Simulation summary

At the DFT (PBEsol) level, SrCaPt₃O₈ [R3m] shows a density of 7.900 g/cm^3, a mean nearest-neighbour distance of 2.071 angstrom, a lattice parameter along the a axis of 6.279 angstrom, a lattice parameter c of 15.53 angstrom and a ⟨d⟩ from the Pt site to its 6 NNs of 2.029 angstrom. According to DFT (PBEsol), SnSe₂O₆ [Pa3̄] (under uniaxial strain of -0.75% in the [001] direction) has a computed minimum direct band gap of 2.963 eV. At the CHGNet 0.3.0 (machine-learned potential) level, CdHgZnTe₃ [Imm2] shows a volume per atom of 34.2 Å^3/atom. According to DFT (PBEsol), a 2D sheet of zirconium(IV) sulfide (ZrS₂) has a mean 2D Young's modulus of 75.48 N/m. At the DFT (r2SCAN) level, SnBiSbTe₄ [I4̄m2] shows an E_f of -0.10 eV atom⁻¹. According to DFT-LDA, Na₄PbO₃ [Cc] has a volume per atom of 16.2 Å^3/atom. At the DFT (PBEsol) level, a 2D sheet of Bi₂As₂SeS₃Te₂ (remark: doubtful) shows an ionization potential of 5.65 eV. At the GFN1-xTB (tight binding) level, ordered Ge₀.₇₅Si₀.₂₅ [R3m] (+1.2% (112̄0) biaxial strain) (remark: doubtful: the gap is so narrow that the bands may be crossed or inverted) shows a computed E_gap of 0.12 eV. At the DFT (PBEsol) level, Zr₄WC₅ [R3̄m] (under uniaxial strain of -3% in the [0001] direction) shows a volume per atom of 12.0 Å^3/atom. At the PBE+U level, MnCu₂Hf₂F₁₄ [P1] shows a magnetic moment per atom of 0.36 Bohr magnetons per atom. Experimentally, CdTe (F-43m) has a volume of 34.01 Å³/atom (diffraction). According to DFT (PBE), hexagonal cadmium telluride has a volume per atom of 36.3 Å^3/atom. At the DFT-LDA level, CsYCdSe₃ [Cmcm] (sheared by +3.6% between the [010] and [001] axes) (remark: doubtful) shows an electron effective mass m* of 0.53 m_e. At the PET-OMat-S (machine-learned potential) level, Au₂CuSn [P3m1] shows an E_f of 0.08 eV atom⁻¹. Experiment gives AsS (α, P21/c) a density of 3.506 g/cm³ (292 K). At the r²SCAN+D3(BJ) level, arsenic monosulfide (AsS) [P6₃mc] shows a density of 3.650 g/cm^3, a mean nearest-neighbour distance of 2.220 angstrom, a lattice parameter along the a axis of 4.684 angstrom, a lattice parameter c of 5.123 angstrom and a minimum As–neighbor distance d_min of 2.220 angstrom. At the DFT (PBE) level, TiVC₂ [R3̄m] shows a lattice parameter along the a axis of 3.001 angstrom, a lattice parameter c of 14.73 angstrom, a density of 5.324 g/cm^3 and a mean nearest-neighbour distance of 2.112 angstrom. At the PBE+U level, InMn3Al2O9 [Cmc21] shows a largest single-site spin moment (m_max) of 3.760 Bohr magnetons. At the PBE+D3(BJ) level, W3MoS3Se5 [P3m1] (-1% uniaxial strain along [11-20]) shows a volume per atom of 18.8 Å^3/atom. At the DFT (r2SCAN) level, TiNiSi₂ [P4/mmm] (-1.5% (001) biaxial strain) shows a volume per atom of 12.3 Å^3/atom. At the PET-OMAD-S+D3(BJ) (machine-learned potential) level, silicon dioxide (SiO₂) [Pccn] (+2% (100) biaxial strain) shows an elastic strain energy of 6.442 meV/atom and an average in-plane stress (tensile positive) of 3.817 GPa. According to HSE06@PBE, HfSn3S7Se [P3m1] (at 3 GPa) has a computed E_gap of 1.28 eV. In experiments on AlN (F-43m), the highest zone-centre phonon is 646 cm⁻¹ (film, infrared spectroscopic ellipsometry). At the PET-MAD-S 1.6 (machine-learned potential) level, wurtzite aluminum nitride [P6₃mc] (lattice fixed to that of WN) (remark: without LO-TO splitting) shows a top zone-centre optical mode of 877 cm-1. According to DFT-LDA, NbSn₂S₆ [P3̄m1] has a DOS near EF (about ±0.2 eV) of 0.294 states/eV per atom. According to DFT-LDA, BaSnO₂ [P4mm] has a C33 of 64.54 GPa, a C44 of 44.13 GPa and a Poisson's ratio (Voigt–Reuss–Hill average) of 0.296. At the DFT (PBEsol) level, D022 tantalum trialuminide [I4/mmm] (under uniaxial strain of +2% in the [110] direction) shows a lowest zone-centre optic mode frequency (negative when imaginary) of 160.9 cm-1. At the DFT (PBEsol) level, Ga₇N₂P₅ [R3m] (+1.5% (0001) biaxial strain) shows a lattice parameter along the a axis of 3.726 angstrom, a lattice parameter c of 62.52 angstrom, a density of 4.445 g/cm^3, a mean nearest-neighbour distance of 2.198 angstrom, a minimum first-shell distance around Ga of 1.930 angstrom and a longest Ga–X distance (X = first-shell neighbor) of 2.349 angstrom. Experimentally, unstrained ZnTe (F-43m) has a density of 5.64 g/cm³ (300 K). At the DFT (PBEsol) level, zinc telluride (ZnTe) [P6₃mc] (+2% (0001) biaxial strain) shows a lattice parameter along the a axis of 4.377 angstrom, a lattice parameter c of 20.83 angstrom, a density of 5.563 g/cm^3, a mean nearest-neighbour distance of 2.635 angstrom, a minimum first-shell distance around Zn of 2.630 angstrom and a longest Zn–X distance (X = first-shell neighbor) of 2.663 angstrom. According to DFT-LDA, Mg₃S₂Se [I4̄m2] has an E_f of -1.34 eV atom⁻¹. According to DFT-LDA, CdMnSeTe [R3m] (under uniaxial strain of +2% in the [0001] direction) (remark: not the ground state; doubtful: the gap is so narrow that the bands may be inverted) has a harmonic mean of the directional hole effective masses of 0.127 m_e. At the DFT (PBE) level, a 2D sheet of SnSb₂Te₄ shows a lattice parameter along the a axis of 4.359 angstrom, a mean nearest-neighbour distance of 3.078 angstrom, a thickness t measured between outermost atomic centres of 11.13 angstrom, a minimum first-shell distance around Sn of 3.164 angstrom and a longest Sn–X distance (X = first-shell neighbor) of 3.164 angstrom. Measurements on Fe3Ga (Pm-3m) find a volume of 12.45 Å³/atom (diffraction). According to DFT (PBE), L12 Fe₃Ga (ferromagnetic (111) sheets with alternating magnetization) has a volume per atom of 12.0 Å^3/atom. At the DFT (r2SCAN) level, Sr₂Ag₅Cd₅ [P6̄m2] (remark: doubtful) shows a DOS near EF (about ±0.4 eV) of 0.462 states/eV per atom. According to PET-OMat-S (machine-learned potential), BiCu [P63/mmc] has a volume per atom of 21.8 Å^3/atom.